Simulation summary

cubic FeNaCs2Cl6
functional: revTPSS
m_spin(Fe): 3.92 μB
experiment: ordered moment = 3.4 μB (for Fe, 1.5 K, neutron powder diffraction)

orthorhombic PbFeO4B (Pnma)
functional: rev-vdW-DF2
m_spin(Fe): 3.40 μB

berthierite (FeSb2S4)
functional: HSE06+D3
remark: D3 may have made this false
m_spin(Fe): 3.48 μB

epsilon-FeSi (P213)
functional: RPBE
m_spin(Fe): 0.00 μB

monoclinic Mo2FeBi3O12
functional: r²SCAN+D4
m_spin(Fe): 3.74 μB

Fe5Y3O12 garnet
functional: HSE06+D3
m_spin(Fe): 4.01 μB
experiment: ordered moment = 3.75 μB (garnet, for Fe, octahedral (a) site, polarized neutron diffraction)

Fe2VSn (Fm-3m)
functional: vdW-DF-cx
m_spin(Fe): 1.30 μB
m_spin(V): 0.00 μB

spinel V2FeO4
functional: LAK
m_spin(Fe): 3.66 μB
m_spin(V): 1.73 μB
experiment: ordered moment = 0.85 μB (spinel, for V)

FeErO3 orthoferrite
functional: HSE
remark: 4f moments left out
m_spin(Fe): 3.98 μB
experiment: ordered moment = 4.6 μB (for Fe, 43 K)

monoclinic FeTe2O5Br (P2_1/c)
functional: RPBE
remark: it relaxed far from the starting structure
m_spin(Fe): 3.63 μB
experiment: ordered moment = 4.02 μB (single crystal, for Fe, amplitude of incommensurate modulated moment, combined 1.8 K and 5 K data, neutron diffraction)

orthorhombic FeOCl (Pmmn)
functional: vdW-DF3-opt2
m_spin(Fe): 3.33 μB

inverse Heusler CoFe2Si
functional: BEEF-vdW
m_spin(Fe): 2.70 μB
m_spin(Co): 1.08 μB

marcasite FeTe2 (Pnnm)
functional: RPBE
m_spin(Fe): 0.00 μB

CuAl2-type FeGe2
functional: MS2
m_spin(Fe): 1.38 μB
experiment: ordered moment = 1.2 μB (tetragonal Al2Cu type, for Fe)

SrFe12O19 (P63/mmc)
functional: BLYP
m_spin(Fe): 3.40 μB
m_spin(O): 0.39 μB

szomolnokite (FeSO4·H2O)
functional: rVV10
m_spin(Fe): 3.33 μB